Computed values

At the r2SCAN+D4 level, (SBrF2)(AsF6) [P21] shows an atomic volume of 16 Å³ per atom. According to DFT-PBE, cubic LiBiS2 [Fd-3m] has an atomic volume of 22 Å³ per atom. According to DFT-PBE, trigonal RbEuGdF6 [P-3] has an atomic volume of 17 Å³ per atom. At the DFT-r2SCAN level, Na2CoO3 [Cmcm] shows an atomic volume of 12 Å³ per atom. At the DFT-r2SCAN level, tetragonal CoAlB [P4/nmm] shows an atomic volume of 10 Å³ per atom. According to DFT-r2SCAN, monoclinic V2O2(OH)3 [Cm] has an atomic volume of 9 Å³ per atom. At the optB86b-vdW level, monoclinic Si4HBr [P2/m] shows an atomic volume of 22 Å³ per atom. According to DFT-r2SCAN, monoclinic Cu2MnO4 [P2_1] has an atomic volume of 10 Å³ per atom. According to r2SCAN+rVV10, orthorhombic LiOH·2H2O [Fdd2] has an atomic volume of 7 Å³ per atom. At the DFT-PBE level, orthorhombic Cs5MnS4 [I222] shows an atomic volume of 42 Å³ per atom. According to DFT-r2SCAN, monoclinic NaScW2O8 [P2/c] has an atomic volume of 12 Å³ per atom. According to r2SCAN+rVV10, orthorhombic CsAgO [Cmcm] has an atomic volume of 25 Å³ per atom. When CsAgO (I4/m) is measured, the volume is 27.01 Å³/atom (diffraction).